DFT results

Q: What does DFT-r2SCAN give for the neutral Au self-interstitial in Y3Pt2Au3 in P31m, No. 157 (simulation box of 24 atoms)?
A: The largest displacement of a host atom is 0.363 angstrom.

Task: estimate the r2SCAN+SOC result for CsRb3Te2Cl8Br4 in P-4m2, No. 115.
Answer: mean atomic volume 32.9 Å^3/atom

Q: What does DFT-HSE06 give for the (110) surface of MnCo3B2 in Fmm2 (3.6 Å film) (remark: doubtful)?
A: The work function Φ is 3.99 eV.

Q: What does DFT-PBEsol give for the (110) surface plane of Ta4Ru3Al in P4/mmm, No. 123 (film thickness 6.3 Å)?
A: The work function Φ is 4.49 eV.

Task: estimate the DFT-r2SCAN result for a neutral vacancy on the Ti sublattice (site 1 of 2) in Ti6C5F in C2/m, No. 12 (36-atom supercell, referenced to the pure elements).
Answer: formation energy 6.24 eV

Q: What does r2SCAN+D3(BJ) give for AgCN4H4 in P-1, No. 2?
A: The calculated maximum bandgap in the neighbourhood of the Fermi energy is 3.065 eV and the calculated energy of the lowest unoccupied state relative to the highest occupied state is 3.065 eV.

Q: What does SG4 give for the (11-20) surface plane of AgNiS2 in P6_3/mmc, No. 194 (film thickness 8.3 Å) (remark: doubtful: it includes the strain energy of another functional's geometry)?
A: The specific surface energy is 0.54 J m-2.

Q: What does DFT-r2SCAN give for Sr4Ca3Au2 in C2/m?
A: The separation of the closest pair of atoms is 2.998 angstrom.

Q: What does PET-OMAD-S (machine-learned potential) give for a Ga-on-Si substitution in La5Si2Sb in Fmmm, No. 69 (1 of 8 replaced)?
A: The energy of substitution is 0.22 eV.

Q: What does MACE-MPA-0+D3(BJ) (machine-learned potential) give for HgO in C2, No. 5?
A: The mean atomic volume is 16.8 Å^3/atom.
In experiments on HgO (Imm2), the volume is 16.13 Å³/atom (diffraction).

Q: What does N12 give for Pt2Cu in Pnma, No. 62?
A: The near-Fermi-level density of states (DOS, window half-width ≈ 0.4 eV) is 0.849 states/eV per atom.

Task: estimate the r2SCAN+rVV10 result for PdTe5 in P2/m, No. 10.
Answer: near-Fermi-level density of states (DOS, window half-width ≈ 0.4 eV) 0.400 states/eV per atom

Q: What does DFT-PBEsol give for TiIr3O8 in R-3, No. 148?
A: The near-Fermi-level density of states (DOS, window half-width ≈ 0.4 eV) is 0.452 states/eV per atom.

Q: What does DFT-r2SCAN give for an Al-on-Zn substitution (site 1 of 3) in MgLa2Pt3Zn4 in C222, No. 21 (1 of 12 replaced)?
A: The energy of substitution is -0.55 eV.

Q: What does DFT-PBEsol give for an Al-on-Ge substitution (4-fold site) in Ca2Ir4CuGe3 in C222, No. 21 (1 of 9 replaced)?
A: The near-Fermi-level density of states (DOS, window half-width ≈ 0.4 eV) is 0.390 states/eV per atom.

Q: What does DFT (LDA) give for a neutral vacancy on the In sublattice (site 3 of 7) in In7GaPAs7 in P1, No. 1 (32-atom supercell, referenced to the pure elements) (remark: doubtful: it includes the strain energy of another functional's geometry)?
A: The formation energy is 3.40 eV.

Q: What does DFT-PBEsol give for the (0001) surface of Mg3V2O8 in R-3m (4.6 Å film)?
A: The ionization energy is 4.10 eV.

Q: What does DD-PBE0 give for a Ga-on-B substitution in LiSrBO3 in P2_1/c, No. 14 (1 of 4 replaced)?
A: The calculated maximum bandgap in the neighbourhood of the Fermi energy is 7.050 eV and the calculated energy of the lowest unoccupied state relative to the highest occupied state is 7.050 eV.
Experimentally, LiSrBO3 (P21/c) has an optical gap of 5.81 eV (powder, Gd-doped phosphor study, sol-gel, diffuse reflectance).

Task: estimate the DFT (LDA) result for UNiAs2 in P4/nmm.
Answer: near-Fermi-level density of states (DOS, window half-width ≈ 0.4 eV) 1.613 states/eV per atom and largest on-site spin moment 1.359 Bohr magnetons

Task: estimate the PET-OMAD-S (machine-learned potential) result for SrScIn in P4/nmm, No. 129.
Answer: elastic stiffness coefficient c44 15.74 GPa, Poisson's ratio (Voigt–Reuss–Hill average) 0.276, vL (polycrystal) 3.605 km/s, polycrystalline transverse sound velocity 2.004 km/s and θD from the mean sound velocity 211.4 K

Q: What does DFT-HSE06 give for a (100) surface slab of Ca2CuFeO3S (approx. thickness 8 Å, Co instead of the outermost Fe)?
A: The calculated band-gap energy is 0.00 eV.

Task: estimate the DFT-PBEsol result for a neutral Li vacancy in KLi6IrO6 in R-3m (28-atom cell, from the pure elements).
Answer: formation energy 2.52 eV

Task: estimate the TM result for a neutral vacancy on the Si sublattice (next to 8 Mo and 2 Si) in NbVMo8Si6 in C2, No. 5 (simulation box of 32 atoms).
Answer: near-Fermi-level density of states (DOS, window half-width ≈ 0.4 eV) 0.669 states/eV per atom

Task: estimate the SG4 result for a neutral W-on-Si antisite defect (next to 1 Mo, 4 Nb and 5 Si) in Nb2WMoSi8 in Cmm2, No. 35 (36-atom supercell, referenced to the pure elements) (remark: doubtful: it includes the strain energy of another functional's geometry).
Answer: formation energy 3.08 eV

Task: estimate the DFT-PBEsol result for Nb2PtAl3 in R-3m, No. 166.
Answer: near-Fermi-level density of states (DOS, window half-width ≈ 0.4 eV) 0.516 states/eV per atom, G_Hill 113.5 GPa, polycrystalline Young's modulus (Hill) 281.4 GPa, elastic stiffness coefficient c11 316.3 GPa, elastic stiffness coefficient c12 85.30 GPa and elastic stiffness coefficient c13 115.9 GPa

Task: estimate the DFT (LDA) result for the (0001) surface plane of alpha-Hf (film thickness 15.0 Å).
Answer: work function Φ 4.57 eV
When Hf (P63/mmc) is measured, the work function is 3.9 eV (commercially pure, 0.2-3% Zr).

Q: What does DFT-r2SCAN give for the (11-20) surface plane of NbAuAl in P6_3/mmc, No. 194 (film thickness 8.8 Å)?
A: The mean nearest-neighbour distance is 2.678 angstrom, the slab thickness d between the centres of the outermost atoms is 6.876 angstrom and the separation of the closest pair of atoms is 2.500 angstrom.

Q: What does PET-OMat-S (machine-learned potential) give for the (100) surface plane of BaAu4As2 in C2/m, No. 12 (film thickness 8.0 Å)?
A: The specific surface energy is 0.23 J m-2.

Task: estimate the DFT-HSE06 result for Ir substituting for Cu in stannite Cu2ZnGeSe4 in I-42m (1 in 8) (remark: doubtful).
Answer: cell spin magnetic moment 2 Bohr magnetons and largest on-site spin moment 1.028 Bohr magnetons

Task: estimate the EAM (force field) result for CuAuAg7 in P312, No. 149.
Answer: bulk modulus B 112 GPa

Task: estimate the DFT-r2SCAN result for Sr3Ca3As4P2 in P-62m, No. 189.
Answer: cell parameter a 7.982 angstrom and unit-cell parameter c 6.061 angstrom

Q: What does DFT-r2SCAN give for a Mg-on-Hf substitution in tetragonal SrHfO3 (1 of 8 replaced)?
A: The cell parameter a is 5.736 angstrom, the unit-cell parameter c is 8.284 angstrom, the mean dopant-site bond length (CN = 6) is 2.076 angstrom and the ΔV_atom/V_atom is -0.348 %.